At the DFT (r2SCAN) level, CoSc$_3$Si$_3$ (C2/m) shows a formation energy of -0.84 eV per atom.
According to DFT (PBE), AcMgTl (P6$_3$mc) has a cell volume per atom of 31.7 Å³/atom.
At the DFT (r2SCAN) level, IrLaOsSi (Cmcm) shows a crystallographic density D$_x$ of 11.84 g/cm3, an E$_{compound}$ − E$_{competing}$ phases of 77 meV atom⁻¹, a cohesive energy E$_c$ of 6.71 eV per atom and a DOS at the Fermi level of 0.47 per eV per atom.
At the QSGW with the vertex level, Cl$_6$SnZr (R$\bar{3}$) shows an E$_g$ (QSGW with vertex corrections) of 4.35 eV and a minimum direct band gap from QSGW with vertex corrections of 4.47 eV.
According to r2SCAN+rVV10, Bi$_2$CaCl$_2$ (R$\bar{3}$m) has a cell volume per atom of 32.8 Å³/atom.
According to r2SCAN0, AlO$_4$P (Cmcm) has a cell volume per atom of 9.5 Å³/atom. In experiments on AlO4P (P3121), the volume is 12.86 Å³/atom (diffraction).
At the DFT (r2SCAN) level, rutile O$_2$Ti shows a formation energy of -3.31 eV per atom. As measured, it has a formation enthalpy of -945 kJ/mol (rutile, 298 K).
At the hybrid DFT (HSE06) level, TaTe2Br6 (P-1) shows a calculated minimum vertical gap between the valence and conduction bands of 1.35 eV.
According to PBE+U, Cl$_6$FeMn$_2$ (P4$_2$/mnm) has a net spin moment of 0.00 Bohr magnetons per atom.
According to DFT (r2SCAN), B$_2$GeO$_6$Sr (P2$_1$/c) has a calculated E$_{gap}$ of 5.17 eV.
According to r2SCAN+rVV10, CrMn$_2$N$_5$Ti$_2$ (Cm) has a formation energy of -1.21 eV per atom.
According to r2SCAN+rVV10, FeGaMnSe$_4$ (I$\bar{4}$) has a crystallographic density D$_x$ of 4.89 g/cm3, an E$_{compound}$ − E$_{competing}$ phases of 28 meV atom⁻¹ and a cohesive energy E$_c$ of 3.79 eV per atom.
At the DFT (r2SCAN) level, C40 CrSi$_2$ shows a crystallographic density D$_x$ of 5.17 g/cm3, an E$_{compound}$ − E$_{competing}$ phases of 21 meV atom⁻¹ and a cohesive energy E$_c$ of 4.52 eV per atom. In experiments on CrSi2 (P6422), the density is 4910 kg/m³ (C40).
According to DFT (r2SCAN), Bi$_2$Ni$_3$SbY$_3$ (P3m1) has a net spin moment of 0.00 Bohr magnetons per atom.
According to DFT (r2SCAN), Cu$_2$Rb$_4$Sb$_3$Te$_8$ (P$\bar{3}$m1) has a crystallographic density D$_x$ of 5.22 g/cm3, an E$_{compound}$ − E$_{competing}$ phases of 36 meV atom⁻¹, a cohesive energy E$_c$ of 2.70 eV per atom and a DOS at the Fermi level of 0.23 per eV per atom.
At the DFT (r2SCAN) level, MoTc (Pm-3m) shows a B$_0$ of 296 GPa.
According to DFT (r2SCAN), AsNiSc (F$\bar{4}$3m) has a crystallographic density D$_x$ of 6.10 g/cm3, an E$_{compound}$ − E$_{competing}$ phases of 7 meV atom⁻¹ and a cohesive energy E$_c$ of 4.93 eV per atom.
At the DFT (PBE) level, MnRhSi (Pnma) shows a cell volume per atom of 13.8 Å³/atom.
At the DFT (r2SCAN) level, Ga$_4$Li$_2$Ni (P4/mmm) shows a formation energy of -0.29 eV per atom.
According to DFT (r2SCAN), Cr$_3$O$_4$Sr (Pm$\bar{3}$n) has a formation energy of -2.19 eV per atom.
At the DFT (r2SCAN) level, Bi$_2$Mg$_2$Rh$_5$Y (R$\bar{3}$m) shows a formation energy of -0.47 eV per atom.
At the DFT (r2SCAN) level, CdCo$_3$S$_4$ (P$\bar{4}$3m) shows a calculated minimum vertical gap between the valence and conduction bands of 1.12 eV.
At the r2SCAN+U level, Cs3FeO5 (I4/mcm) (remark: the magnetic order is undecided) shows a net spin moment of 0.11 Bohr magnetons per atom.
According to DFT (r2SCAN), Ca$_2$Pd$_6$Zn$_{11}$ (R$\bar{3}$m) has a formation energy of -0.48 eV per atom.